How well do first-principles methods describe C12H10O16Tb2 (P-1)?

Volume
- calculated, r2SCAN+rVV10: 9.86 Å³/atom
- measured: 10.27 Å³/atom (293 K, diffraction)